Pb2OF2 in P42/nmc, tetragonal by r²SCAN -> mean atomic volume 19.2 A^3/atom; vs experiment: volume = 19.02 Å³/atom (diffraction)